Ti2Mo2CN (Imm2), (100) surface, 6.3 Å film by PET-OMat-S (machine-learned potential) → E<sub>surf</sub> 1.90 J/m²
CsNaF2 (R-3m), (11-20) surface, 5.7 Å film by HSEsol → calculated minimum direct band gap 5.599 eV
ordered LiGa<sub>0.5</sub>Al<sub>0.5</sub>O<sub>2</sub> (C222<sub>1</sub>, orthorhombic) by DFT (PBE) → volume 11.2 Å3/atom
ferroelectric LiTaO3 (R3c) by DFT (PBEsol) → compression modulus 128 GPa; vs measured: bulk modulus = 126.36 GPa (trigonal, 298 K, Hill average of measured adiabatic single-crystal elastic constants)
ordered BaHf<sub>0.5</sub>Zr<sub>0.5</sub>O<sub>3</sub> (P4/mmm, tetragonal) by DFT (PBE) → volume 15.0 Å3/atom
Na2SeO (P4/mmm), (110) surface, 8.2 Å film by DFT (PBE) → work function 4.00 eV
NaYS2 (R-3m) by PET-OMAD-S (machine-learned potential) → volume 22.1 Å3/atom; vs measured: volume = 22.49 Å³/atom (302 K, diffraction)
Pb2SnS2Se (Cm), (010) surface, 4.3 Å film by PBE0@PBE → calculated bandgap 2.74 eV
ordered ScIn<sub>0.5</sub>Ga<sub>0.5</sub>O<sub>3</sub> (R3, rhombohedral), neutral In-on-Sc antisite (In<sub>Sc</sub>) (site 1 of 2), vs. pure elements, 40 atoms/cell by DFT (r2SCAN) → E<sub>f</sub> 5.00 eV
ordered Sb<sub>2</sub>Se<sub>1.5</sub>Te<sub>1.5</sub> (C2/m, monoclinic), (010)-oriented surface, 6.2 Å thick film by MACE-MPA-0 (machine-learned potential) → E<sub>surf</sub> 0.30 J/m²
ordered Hf<sub>0.5</sub>Ti<sub>0.5</sub>Si (P2<sub>1</sub>/m, monoclinic), ε<sub>biaxial</sub> = -0.8%, strain plane (001) in the ordered-cell basis by DFT (PBE) (remark: doubtful: the average over energy may be far from the value at the Fermi level itself, and can even change the other way) → DOS within ~0.4 eV of E<sub>F</sub> 0.353 states/eV per atom
CaF2, (010) film, about 7 Å thick by HSEsol → calculated minimum direct band gap 8.458 eV
Rh<sub>2</sub>O<sub>3</sub> (R-3c, rhombohedral), (0001)-oriented surface, 4.7 Å thick film by WC → work function 5.17 eV
Al<sub>3</sub>Ir (P6<sub>3</sub>/mmc, hexagonal) by DFT (PBE) → DOS within ~0.4 eV of E<sub>F</sub> 0.298 states/eV per atom
orthorhombic FeTe<sub>2</sub>, (001)-oriented surface, 5.8 Å thick film by DFT (PBE) (remark: doubtful) → DOS within ~0.2 eV of E<sub>F</sub> 1.270 states/eV per atom
AlGaMgO<sub>4</sub> (R3m, rhombohedral), Ge incorporated on the Al sublattice (Ge<sub>Al</sub>), sublattice concentration 1/4 by r2SCAN+rVV10 (remark: doubtful: it includes the strain energy of another functional's geometry) → ΔE<sub>sub</sub> 5.01 eV